Computed values

crystal & symmetry & case & functional & remark & computed band gap [eV] & lab value \\
\hline
delafossite ScCuO2 & R-3m & -0.8% uniaxial strain parallel to [1-100] & MS0 & - & 2.40 & unstrained ScCuO2 (3-layer polytype, R-3m): optical gap = 3.88 eV (powder, UV-vis absorption spectra) \\
Ca3SnF2 & Cmcm & under biaxial strain of +1.6% in the (001) plane & PBE0+SOC & - & 2.09 & - \\
B2NP & I-42d & under biaxial strain of -1.2% in the (001) plane & r2SCAN & - & 2.56 & - \\
Ga2S2Te & I41md & -0.75% biaxial strain in the (110) plane & r2SCAN50 & - & 5.44 & - \\
La4S2TeSeH4 & C2/m & under biaxial strain of +1.5% in the (010) plane & PBEsol & - & 1.75 & - \\
LaCu4Pd & F-43m & - & HSE06 & - & 0.00 & - \\
LaCuOS & P4/nmm & - & HSE06 & - & 2.91 & band gap = 3.1 eV \\
Tl2HSeBr & P2_1/m & +2.4% biaxial strain in (001), no Poisson relaxation & M05-2X & - & 4.47 & - \\
Zr2TiPt3GeSi2 & Imm2 & - & PBE0 & - & 2.36 & - \\
ScInAlGaN4 & Cm & - & HSE06 & - & 3.07 & - \\
Ta5W & P-3m1 & - & HSE06 & - & 0.00 & - \\
CsCl-type MnPd & - & - & HSE03 & not the ground state & 0.00 & MnPd (P4/mmm): band gap = 0 eV (metallic, no gap) \\